{"compound": "AsMgNaO4", "space_group": "I-4", "system": "at 20 GPa", "method": "optB88-vdW", "frequency of the lowest Γ-point optical mode (negative values denote imaginary frequencies) [cm⁻¹]": 211.3}
{"compound": "AuZn4Zr", "space_group": "P6/mmm", "method": "DFT-PBEsol", "computed VBM–CBM gap [eV]": 0.00}
{"compound": "Hf5S6Ti", "space_group": "P-62m", "method": "DFT-PBEsol", "average DOS within approximately ±0.4 eV of the Fermi level [states/eV per atom]": 0.158}
{"compound": "GeS2", "space_group": "P21", "observed": "GeS2 (I-42d): volume 22.88 Å³/atom (diffraction)", "method": "PET-MAD-S 1.6 (machine-learned potential)", "cell volume per atom [Å^3/atom]": 25.4}
{"compound": "Sc3Sn2Zr", "space_group": "P-4m2", "method": "PET-OMAD-S (machine-learned potential)", "shear modulus (VRH average) [GPa]": 39.05, "Hill-averaged Young's modulus [GPa]": 99.33, "C11 [GPa]": 104.7, "C12 [GPa]": 62.59, "C13 [GPa]": 37.86, "C33 [GPa]": 171.7}
{"compound": "AsGa3InNP2", "space_group": "Pmm2", "method": "DFT (r2SCAN)", "distance from gallium to the furthest atom in its first coordination sphere [Å]": 2.414}
{"compound": "Al4Cu3Ru", "space_group": "Cmmm", "method": "hybrid DFT (HSE06)", "cell volume per atom [Å^3/atom]": 13.2}
{"compound": "In2Bi2Se5", "space_group": "P-3m1", "system": "-1.5% biaxial strain in the (0001) plane", "method": "HSE06+D3(BJ)", "strain energy [meV atom⁻¹]": 3.108, "direction-averaged in-plane stress σip (positive for tension) [GPa]": -1.361}
{"compound": "CoSn2", "space_group": "I4/mcm", "system": "-1.5% uniaxial strain along [110]", "method": "CHGNet 0.3.0 (machine-learned potential)", "frequency of the lowest Γ-point optical mode (negative values denote imaginary frequencies) [cm⁻¹]": 29.20}
{"compound": "PbSe4Sr3", "space_group": "P4/mmm", "method": "DFT (r2SCAN)", "E_form [eV atom⁻¹]": -1.96}
{"compound": "AgCoSn4", "space_group": "P4/mmm", "method": "DFT-PBEsol", "E_form [eV atom⁻¹]": -0.05}
{"compound": "BaGeP2", "space_group": "I-42d", "method": "DFT-PBEsol", "conduction-band effective mass [m_0]": 0.34}
{"compound": "RhV", "space_group": "P2/m", "system": "-1% biaxial strain in the (001) plane", "observed": "unstrained RhV (P4/mmm): volume 13.58 Å³/atom (diffraction)", "method": "DFT (LDA)", "cell volume per atom [Å^3/atom]": 12.8}
{"compound": "BiCaO3", "space_group": "R3", "system": "at 5 GPa", "method": "DFT (r2SCAN)", "remark": "without LO-TO splitting", "top zone-centre optical mode [cm⁻¹]": 625}
{"compound": "ordered Hf0.5Zr0.5ScGa2Sb2", "space_group": "I4mm", "method": "rSCAN", "remark": "doubtful: it includes the strain energy of another functional's geometry", "enthalpy of mixing ΔH_mix from the I4mm end members HfSc3Ga4Sb4 and HfZr3Ga4Sb4 [meV atom⁻¹]": 17.61}
{"compound": "YCo3B2", "space_group": "P6/mmm", "system": "at 20 GPa", "observed": "YCo3B2 (P6/mmm) at ambient pressure: volume 11.01 Å³/atom (diffraction)", "method": "DFT (r2SCAN)", "cell volume per atom [Å^3/atom]": 9.9}
{"compound": "NbPt2", "space_group": "I4/mmm", "observed": "NbPt2 (Immm): volume 15.60 Å³/atom (diffraction)", "method": "PET-MAD-S 1.6 (machine-learned potential)", "cell volume per atom [Å^3/atom]": 16.3}
{"compound": "Cs2TlCl3", "space_group": "Immm", "system": "+1.5% biaxial strain in the (001) plane", "method": "SCAN+rVV10", "strain energy [meV atom⁻¹]": 1.231, "direction-averaged in-plane stress σip (positive for tension) [GPa]": 0.375}
{"compound": "AsGaHNa", "space_group": "P3m1", "method": "PBE0", "computed direct band gap [eV]": 2.857}
{"compound": "OV2", "space_group": "P-3m1", "method": "PBEsol+SOC", "average DOS within approximately ±0.2 eV of the Fermi level [states/eV per atom]": 0.703, "average Fermi velocity [10⁵ m/s]": 2.441}
{"compound": "ordered In0.25Ga0.5Al0.25Sb", "space_group": "P-42m", "system": "+2% biaxial strain in the (001) plane", "method": "CAM-B3LYP", "computed direct band gap [eV]": 2.516, "strain energy [meV atom⁻¹]": 6.535, "direction-averaged in-plane stress σip (positive for tension) [GPa]": 1.753}
{"compound": "Al3N2Sb", "space_group": "P3m1", "system": "on the lattice of Al3N2As", "method": "DFT (r2SCAN)", "average DOS within approximately ±0.2 eV of the Fermi level [states/eV per atom]": 0.361}
{"compound": "Au3Ta", "space_group": "P4/mmm", "method": "AM05", "average DOS within approximately ±0.2 eV of the Fermi level [states/eV per atom]": 0.549, "average Fermi velocity [10⁵ m/s]": 6.446}
{"compound": "AgIn4Ni", "space_group": "P4/mmm", "method": "DFT (LDA)", "average DOS within approximately ±0.2 eV of the Fermi level [states/eV per atom]": 0.383}
{"compound": "Bi4Se3STe2", "space_group": "Pm", "method": "r2SCAN+D3(BJ)", "remark": "doubtful", "conduction-band effective mass [m_0]": 0.17}
{"compound": "GaP", "space_group": "P-6m2", "method": "RPA@r2SCAN", "ΔE relative to the ZB phase [meV atom⁻¹]": 664.1}
{"compound": "In2S2ScTe2", "space_group": "Cm", "method": "BEEF-vdW", "remark": "doubtful: it includes the strain energy of another functional's geometry", "E_form [eV atom⁻¹]": -0.76}
{"compound": "AlBr5H2", "space_group": "P1", "method": "PET-OMat-S+D3(BJ) (machine-learned potential)", "E_form [eV atom⁻¹]": -0.90}
{"compound": "AuBaIn", "space_group": "P-6m2", "method": "r2SCAN+rVV10", "average DOS within approximately ±0.2 eV of the Fermi level [states/eV per atom]": 0.597, "average Fermi velocity [10⁵ m/s]": 5.829}
{"compound": "Ag2NiO4Pd", "space_group": "P2/m", "system": "+1% biaxial strain in the (001) plane", "method": "r2SCAN+rVV10", "cell volume per atom [Å^3/atom]": 12.5}
{"compound": "ordered PdNiGe0.5Si0.5", "space_group": "P4mm", "method": "optPBE-vdW", "computed VBM–CBM gap [eV]": 0.00}
{"compound": "Ba2BrClO2Zn", "space_group": "Cm", "method": "HISS+SOC", "computed VBM–CBM gap [eV]": 6.12}